DFT results

PbHgSe2 (I-42d)
functional: LDA
formation energy: -0.17 eV atom⁻¹

PtGe (P6_3/mmc), lattice fixed to that of ZrGe
functional: WC
calculated band-gap energy: 0.00 eV
lab value: unstrained PtGe (Pnma): band gap = 0 eV (a metal, no gap)

ordered Sn0.5625Si0.4375 (P3m1), (0001)-plane biaxial strain: +0.75%
functional: MACE-MPA-0 (machine-learned potential)
cell volume per atom: 28.6 A^3/atom

Pt3Pd2In (Fddd), -3% biaxial strain in the (001) plane
functional: r2SCAN
density of electronic states g(E) within roughly 0.4 eV on either side of the Fermi level: 0.791 states/eV per atom
average in-plane normal stress (+ tensile, − compressive): -7.168 GPa

Cs2TlCl5 (I4mm), -0.75% uniaxial strain along [110]
functional: HSE06
electron band mass: 0.71 mₑ

CdAsP (C2)
functional: PET-OMat-S (machine-learned potential)
remark: without LO-TO splitting
ω_max(Γ): 426 cm⁻¹

NiZrGe (P4/nmm), at 10 GPa
functional: r2SCAN
cell volume per atom: 14.9 A^3/atom

Cs2H2SSe (P-1), at 1.5 GPa
functional: AM05
hole conductivity effective mass (directional harmonic mean): 0.801 mₑ

MgHf2O5 (Cmcm)
functional: TM
remark: doubtful: it includes the strain energy of another functional's geometry
formation energy: -3.38 eV atom⁻¹

AuLaBa2 (Pmmn)
functional: PET-OMat-S (machine-learned potential)
isotropic shear modulus μ (Hill approximation): 7.22 GPa
E_Hill: 18.75 GPa
ν (Hill average): 0.298
isotropic aggregate V_P: 2.116 km/s
polycrystalline shear wave velocity: 1.134 km/s
Debye temperature from elastic constants: 105.9 K

Ni2Np (R-3m)
functional: LDA
density of electronic states g(E) within roughly 0.4 eV on either side of the Fermi level: 1.942 states/eV per atom
largest on-site spin moment: 2.742 μB

Pt2CuZn (Pmmm)
functional: LDA
calculated band-gap energy: 0.00 eV

SnGeS3, 2D slab, both in-plane lattice constants changed by +2%
functional: HSE06@PBE
calculated band-gap energy: 2.83 eV

ZnSnSCl2 (Cmcm), +1.6% uniaxial strain along [001]
functional: rev-vdW-DF2
cell volume per atom: 22.6 A^3/atom

Al2CaS4 (I422), -0.8% uniaxial strain parallel to [100]
functional: evGW0@r2SCAN
calculated minimum vertical band gap: 5.551 eV
lab value: Al2CaS4 (Fddd): optical gap = 4.83 eV (at 13 K, by optical absorption, on a single crystal)

MgSe2 (R-3m)
functional: PBEsol
density of electronic states g(E) within roughly 0.2 eV on either side of the Fermi level: 0.120 states/eV per atom

Ni3Pd2GeSi3 (Amm2), sheared by +3.6% between the [010] and [100] axes
functional: LAK
density of electronic states g(E) within roughly 0.2 eV on either side of the Fermi level: 0.334 states/eV per atom

Cu11Co (C2/m)
functional: r2SCAN
bulk modulus K: 162 GPa

C28H14S2 (P-1)
functional: HSE06+D3
calculated minimum vertical band gap: 2.069 eV
hole conductivity effective mass (directional harmonic mean): 2.392 mₑ

TiNi2Al (Fm-3m), +1.6% biaxial strain in the (001) plane
functional: r2SCAN
cell volume per atom: 12.7 A^3/atom

Ag2Ba3P4 (C2/m)
functional: PET-MAD-S 1.6 (machine-learned potential)
formation energy: -0.88 eV atom⁻¹

Fe17Y2 (R-3m)
functional: r2SCAN
magnetization M: 2.17 μ_B/atom
lab value: saturation moment per atom = 1.79 μB (Th2Zn17 type)

MgCu2SiSe4 (Pmn21), +1% uniaxial strain along [010], other dimensions held
functional: r2SCAN
hole conductivity effective mass (directional harmonic mean): 0.539 mₑ
energy difference ΔE with respect to the unstrained lattice: 0.582 meV atom⁻¹
uniaxial stress σ (positive in tension): 0.951 GPa

Ga4Al3PAs6 (R3m)
functional: r2SCAN
formation energy: -0.54 eV atom⁻¹

BaSrY2O5 (P-1), P-1 order with 100% unlike pairs
functional: SevenNet-l3i5+D3(BJ) (machine-learned potential)
cell volume per atom: 16.8 A^3/atom

GaCr (Pm-3m)
functional: PBEsol+DMFT
largest persistent d-electron local moment in the paramagnet: 2.823 μB
maximum short-time (τ = 0) d-shell moment: 3.255 μB

CuAgPtCo (Pmm2)
functional: PBEsol
density of electronic states g(E) within roughly 0.2 eV on either side of the Fermi level: 1.015 states/eV per atom
⟨v_F⟩: 2.845 10⁵ m/s
spin polarisation near the Fermi level: -60.10 %
isotropic shear modulus μ (Hill approximation): 53.54 GPa
E_Hill: 146.4 GPa
largest on-site spin moment: 1.747 μB

GaZn2Au (P4/mmm)
functional: r2SCAN
formation energy: -0.10 eV atom⁻¹

AlCr4CuSe8 (F-43m), -1% uniaxial strain parallel to [110]
functional: PBEsol
crystal density: 5.564 g/cm³
average distance from each atom to its closest neighbor: 2.418 Å
shortest center-to-vertex distance in the Al coordination polyhedron: 2.407 Å
longest Al bond length in the first coordination shell: 2.413 Å
strain averaged over the two transverse directions: 0.320 %

Ag5Sn2 (P4/mmm)
functional: MACE-MPA-0 (machine-learned potential)
remark: without LO-TO splitting
ω_max(Γ): 139 cm⁻¹

Mo5W4Ta (P4/mmm)
functional: MACE-MPA-0 (machine-learned potential)
formation energy: -0.06 eV atom⁻¹

FePd4Pt4 (C2/m), on the lattice of FePd4Ni4
functional: PBEsol
magnetization M: 0.46 μ_B/atom